PET-OMat-S (machine-learned potential) gives γ-Nb4N3 in I4/mmm (+3% biaxial strain in the (100) plane) an energy difference ΔE with respect to the unstrained lattice of 36.58 meV per atom and an average in-plane stress (tensile positive) of 14.53 GPa. rSCAN predicts that manganese phosphorus triselenide (MnPSe$_3$) in R-3, rhombohedral (external pressure of 4 GPa) has a net magnetic moment μ of 0.00 μB/atom. Tersoff (force field) gives beta-tridymite silica (uniaxially strained by -3% along [1-100]) an average volume per atom of 18.0 Å^3/atom. When unstrained SiO2 (P63/mmc) is measured, the volume is 15.23 Å³/atom (diffraction). LDA predicts that Cu2Te in Imm2 has an energy per atom referenced to the Fm-3m structure of 32.48 meV per atom. PBE predicts that PdSi$_2$ in P6$_3$/mmc, hexagonal has a N(E) within ~0.2 eV of E$_F$ of 0.434 states/eV per atom. PET-MAD-S 1.6 (machine-learned potential) gives Li4AlTaO6 in Amm2 (-3% biaxial strain in the (100) plane) an average volume per atom of 10.1 Å^3/atom. GFN1-xTB (tight binding) gives ordered Ge$_{1.5}$Si$_{0.5}$C in P3m1, trigonal a min. optical phonon freq. at Γ (imag. as negative) of -475.6 1/cm. PBEsol predicts that KLuIrO$_4$ in I4mm, tetragonal has a ΔE$_f$ of -1.82 eV atom⁻¹.